Computed values

| Compound | Space group | System | Theory | Remark | Result | measured |
|---|---|---|---|---|---|---|
| CuInSiS4 | I-4 | +1% (001) biaxial strain, out-of-plane dimension fixed | vdW-DF-cx | - | strain energy 1.246 meV atom⁻¹; average in-plane stress (tensile positive) 0.910 GPa | - |
| RbK2I3 | P-3m1 | - | GW (G₀W₀@HSE06) | - | calculated band gap 6.53 eV | - |
| SrHfO3 | R-3 | - | HSE06 | - | atomic volume 14.8 Å³ per atom | - |
| PbGe5 | P6_3mc | - | r2SCAN+SOC | - | calculated band gap 0.00 eV | - |
| GaAl4P2As3 | R3m | - | OFR2 | - | CBM effective mass 0.35 m_e | - |
| RbCsZnO2 | I4mm | - | PBEsol | - | incompressibility 27 GPa | - |
| C15 NbCo2 | Fd-3m | uniaxial strain ε = +3% along [111] | HSE06 | - | calculated band gap 0.00 eV | unstrained NbCo2 (MgCu2 type, Fd-3m): band gap 0 eV (a metal, no gap) |
| Ru4GeSi3 | R3 | at 2 GPa | PBEsol | - | lowest q = 0 optical phonon frequency ν_opt (minus sign if imaginary) 151.4 1/cm; κl,avg (300 K) 11.78 W/m-K; lattice thermal conductivity perpendicular to the c axis at room temperature 11.42 W/m-K; c-axis lattice thermal conductivity at room temperature 12.51 W/m-K; κl,avg (300 K, no isotope scattering) 12.15 W/m-K | - |
| IrMnTe4 | P2/m | - | LDA | - | density of electronic states g(E) within roughly 0.2 eV on either side of the Fermi level 0.561 states/eV per atom; spin polarization around the Fermi energy -16.65 %; largest atomic spin magnetic moment 3.041 Bohr magnetons | - |
| BaSrBiVO6 | R3 | - | PBEsol | - | calculated direct gap Eg,dir 1.742 eV | - |
| Si3Ge2Sn | I-4m2 | uniaxial strain ε = -2.4% along [001] | PET-OMat-S (machine-learned potential) | - | atomic volume 23.5 Å³ per atom | - |
| rhombohedral ScCuO2 | - | uniaxial strain ε = -2.4% along [1-100] | PBEsol | - | atomic volume 12.4 Å³ per atom | unstrained ScCuO2 (R-3m): volume 12.75 Å³/atom (diffraction) |
| Zn2Si | P-3m1 | lattice parameters set to Zn2Ga values | r²SCAN | - | density of electronic states g(E) within roughly 0.2 eV on either side of the Fermi level 0.290 states/eV per atom; average electron speed at the Fermi level 12.45 10⁵ m/s; unscreened plasma energy averaged over polarisation directions 10.42 eV; ab-plane unscreened plasma frequency 11.04 eV; unscreened plasma frequency along c 9.035 eV; directionally averaged resistivity–mean free path product 7.061 10⁻¹⁶ Ω m² | - |
| V6Mo3MnCr2 | Cmmm | uniaxial ε_[010] = +2.4%, ε⊥ = 0 | PBEsol | without LO-TO splitting | highest-frequency Γ mode without LO–TO splitting 332 1/cm | - |
| Ba2SSe | R3m | - | vdW-DF3-opt1 | - | atomic volume 33.4 Å³ per atom | - |
| ZrNi4In | F-43m | - | LDA | - | ΔHf -0.45 eV atom⁻¹ | - |